DFT results

- trigonal carborundum (SiC) [P3m1, #156]: GW (G0W0@PBE) calculated Eg 1.3 eV; vs measured: SiC (phase not stated): band gap 2.3 eV (298 K, one of two polymorphs)
- low quartz (silicon(IV) oxide), +1% equibiaxial strain in (0001): GGA-PBEsol (remark: doubtful) mean κ_lat (T = 300 K) 4.182 W/mK, phonon thermal conductivity along the c-axis at 300 K 5.624 W/mK, average κL at 300 K (isotopically pure) 4.191 W/mK; vs measured: unstrained SiO2 (quartz, P3121): thermal conductivity 7.6 W/(m K) (293 K); unstrained SiO2 (α-quartz, P3121): thermal conductivity 8.8 W/(m K) (single crystal, along c, 350 K)
- rhombohedral magnesium carbodiimide (MgCN2) [R-3m, #166], +1.2% equibiaxial strain in (0001): MACE-MPA-0 (machine-learned potential) ΔE vs. the undeformed cell 2.238 meV atom⁻¹, avg. in-plane stress (+ = tension) 2.538 GPa
- tetragonal Ti2MoAl5 [P4/mmm, #123]: GGA-PBE (remark: doubtful: it includes the strain energy of another functional's geometry) formation energy -0.3 eV per atom
- tetragonal Ca2TeS [P4/mmm, #123]: SCAN electron band mass 0.35 m_e
- hexagonal lanthanum scandium oxide (LaScO3) [P-6m2, #187]: HSE03 calculated Eg 2.6 eV; vs measured: LaScO3 (Pnma): band gap 6.0 eV (onset of optical conductivity)
- trigonal AgSn3 [P-3m1, #164]: AM05 formation energy 0.1 eV per atom
- tetragonal TiWN [I4_1md, #109]: PET-OMat-S (machine-learned potential) lowest optical phonon frequency at Γ (imaginary shown as negative) 108.5 1/cm